Calculated properties

- sodium hydroxide (space group P21/m, no. 11): r2SCAN+rVV10 bulk modulus 31 GPa
- magnesium acetylide (space group P42/mnm, no. 136): r2SCAN bulk modulus 79 GPa
- W2Sr3O9 (space group R-3c, no. 167): r2SCAN bulk modulus 83 GPa
- Sb3TeS6 (space group P21/m, no. 11): r2SCAN+rVV10 bulk modulus 20 GPa
- CsLi2N3H6 (space group Cmcm, no. 63): r2SCAN+rVV10 bulk modulus 23 GPa
- SrSnSe2 (space group Cm): r2SCAN+rVV10 bulk modulus 38 GPa
- MoO3 (space group P6/mmm): r2SCAN bulk modulus 176 GPa
- Bi3InO7 (space group C2221): r2SCAN bulk modulus 117 GPa
- Nb2Ba4O9 (space group P-3m1, no. 164): r2SCAN bulk modulus 84 GPa
- VBa3O5 (space group I4/mcm, no. 140): r2SCAN+U bulk modulus 77 GPa
- MoV2O8 (space group Cmm2, no. 35): r2SCAN+rVV10 bulk modulus 74 GPa
- anti-Ruddlesden-Popper Ba4Sb2O (space group I4/mmm): r2SCAN+rVV10 bulk modulus 40 GPa
- IrCa2O4 (space group Cmmm, no. 65): r2SCAN (remark: In frozen waves, with the same functional and other k-points, the mode nearest to the one at 581i cm⁻¹ lies at 410i, so that frequency is doubtful) bulk modulus 106 GPa
- Mg2Ti3O8 (space group P63mc): r2SCAN bulk modulus 144 GPa
- WIn2O4 (space group P-3m1, no. 164): r2SCAN+U bulk modulus 26 GPa
- Co6DyGe6 (space group P6/mmm, no. 191): r2SCAN bulk modulus 144 GPa
- palladium trifluoride (space group R-3c, no. 167): r2SCAN (remark: In frozen waves, with the same functional and other k-points, the mode nearest to the one at 531i cm⁻¹ lies at 493i, so that frequency is doubtful; In frozen waves, with the same functional and other k-points, the mode nearest to the one at 197i cm⁻¹ lies at 111i, so that frequency is doubtful) bulk modulus 36 GPa
- Na2LiAlH6 (space group Fm-3m): r2SCAN bulk modulus 37 GPa
- strontium hafnate (space group Cmcm, no. 63): r2SCAN bulk modulus 167 GPa
- Nb3TiLaBa4O15 (space group P3m1, no. 156): r2SCAN bulk modulus 131 GPa
- B2 lead selenide: r2SCAN+rVV10 bulk modulus 57 GPa; vs experimental value: PbSe (rock salt, Fm-3m): bulk modulus 47.9 GPa (298 K, high-pressure neutron powder diffraction)
- tetragonal calcium titanate (space group I4/mcm, no. 140): r2SCAN bulk modulus 188 GPa; vs experimental value: CaTiO3 (orthorhombic perovskite, Pnma): bulk modulus 181 GPa (300 K, high-pressure XRD equation of state)
- BaNiO3-type barium titanium selenide: r2SCAN+rVV10 bulk modulus 46 GPa
- GaMo4S8 (space group F-43m): r2SCAN (remark: In frozen waves, with the same functional and other k-points, the mode nearest to the one at 175 cm⁻¹ lies at 199, so that frequency is doubtful; In frozen waves, with the same functional and other k-points, the mode nearest to the one at 181 cm⁻¹ lies at 199, so that frequency is doubtful) bulk modulus 97 GPa